* YTaO₄ (yttrium tantalum oxide) (space group #115): PW91 (remark: doubtful) hole effective mass (harmonic mean over directions) 1.363 mₑ
* Ir₅CoSi₂Ge (space group #6): MACE-MPA-0 (machine-learned potential) G_Hill 71.09 GPa, isotropic Young's modulus in the Voigt–Reuss–Hill (VRH) scheme 195.6 GPa, Hill-averaged Poisson ratio 0.376, vL (polycrystal) 4.806 km/s, S-wave velocity of the polycrystalline material 2.146 km/s, elastic-constant Debye temperature TD 301.0 K
* K3Cl2I (space group P-6m2), at 2 GPa: GGA-PBE calculated minimum direct band gap 3.618 eV
* Mo₃ReS₅Se₃ (space group #8), +1.2% biaxial strain in the (100) plane: PBE+D3(BJ) lattice parameter a 25.19 Å, b-axis lattice constant 3.211 Å, unit-cell parameter c 5.580 Å, calculated density 6.574 g/cm³, mean nearest-neighbor separation 2.429 Å, minimum first-shell distance around Mo 2.400 Å
* ordered In₀.₈₇₅Ga₀.₁₂₅As₀.₁₂₅Sb₀.₈₇₅ (space group #160), +2.4% uniaxial strain along [0001], other dimensions held: GGA-PBE mean nearest-neighbor separation 2.825 Å, minimum first-shell distance around Ga 2.745 Å, maximum distance from Ga to its first-shell neighbors 2.795 Å
* Li₄TiO₄ (lithium titanium oxide) (space group #63), -1% uniaxial strain along [001]: HSE03 (remark: doubtful: the step to a band edge, which was taken from another method's bands, may not hold here) calculated bandgap 6.1 eV
* GeZr2SiO8 (space group Cmm2), on the lattice of HfZr2SiO8: GGA-PBE frequency of the lowest Γ-point optical mode (negative values denote imaginary frequencies) -83.77 cm⁻¹, one-third of the trace of the high-frequency dielectric tensor 4.969, long-wavelength refractive index n∞ averaged over polarisation directions 2.229
* o-HfO₂ (space group #29): PBEsol0 calculated bandgap 6.7 eV; vs experimental value: HfO2 (P21/c): band gap 5.9 eV
* Mn₂CO (space group #187): GGA-PBE calculated density 6.053 g/cm³, mean nearest-neighbor separation 2.090 Å, lattice parameter a 2.901 Å, unit-cell parameter c 5.189 Å, mean Mn-site bond distance (CN = 6) 2.120 Å
* ordered GaP₀.₂₅As₀.₇₅ (space group #8): GGA-PBEsol hole effective mass (harmonic mean over directions) 0.127 mₑ
* Ga5Al3Se8 (space group P3m1), -2% biaxial strain in the (0001) plane: PET-OMat-S+D3(BJ) (machine-learned potential) total energy per atom referenced to zero strain 7.467 meV atom⁻¹, mean biaxial stress (tension positive) -2.561 GPa
* NbTa₂Si₆ (niobium tantalum silicide) (space group #12): r²SCAN (remark: doubtful: it includes the strain energy of another functional's geometry) formation energy per atom -0.4 eV per atom
* 2H-WSSe (space group #186): GFN1-xTB (tight binding) volume per atom 18 Å³ per atom
* ordered Sn₀.₁₂₅Si₀.₃₇₅Ge₀.₅ (space group #215), +2% biaxial strain in the (001) plane, other dimensions held: GGA-PBEsol frequency of the lowest Γ-point optical mode (negative values denote imaginary frequencies) 72.90 cm⁻¹
* BaHfN₂ (barium hafnium nitride) (space group #160), +2.4% biaxial strain in the (0001) plane: GGA-PBEsol total energy per atom referenced to zero strain 12.65 meV atom⁻¹, mean biaxial stress (tension positive) 4.239 GPa
* PbHfO₃ (lead hafnium oxide) (space group #99): rSCAN (remark: doubtful: it includes the strain energy of another functional's geometry) formation energy per atom -2.9 eV per atom
* CaLaNi₂O₆ (calcium lanthanum nickel oxide) (space group #225): GGA-PBE (remark: doubtful) DOS near EF (about ±0.2 eV) 0.759 states/eV per atom, spin polarization P close to the Fermi level -48.86 %
* ZnCdAsCl (space group #187): SCAN calculated bandgap 0.0 eV
* ZrSnS₃Se (space group #156), +0.75% biaxial strain in the (0001) plane: r2SCAN+rVV10 hole effective mass (harmonic mean over directions) 0.346 mₑ
* ZrO2 (space group P42/nmc), -0.8% uniaxial strain along [100]: rigid-ion Morse (force field) volume per atom 11 Å³ per atom; vs experimental value: unstrained ZrO2 (P42/nmc): volume 11.13 Å³/atom (diffraction)
* MoCo2Al (space group Fm-3m), -1.5% uniaxial strain along [001]: SevenNet-l3i5 (machine-learned potential) volume per atom 13 Å³ per atom
* HfVN₂ (hafnium vanadium nitride) (space group #123): GGA-PBE (remark: doubtful) frequency of the lowest Γ-point optical mode (negative values denote imaginary frequencies) 135.8 cm⁻¹
* Ba₂TiMnO₆ (barium titanium manganese oxide) (space group #123): MACE-MPA-0 (machine-learned potential) (remark: not the ground state) frequency of the lowest Γ-point optical mode (negative values denote imaginary frequencies) -210.3 cm⁻¹
* intermetallic La₄AgAlSn₂ (space group #12): PET-OMAD-S (machine-learned potential) G_Hill 21.84 GPa, isotropic Young's modulus in the Voigt–Reuss–Hill (VRH) scheme 58.50 GPa, Hill-averaged Poisson ratio 0.339, vL (polycrystal) 3.556 km/s, S-wave velocity of the polycrystalline material 1.753 km/s, elastic-constant Debye temperature TD 195.1 K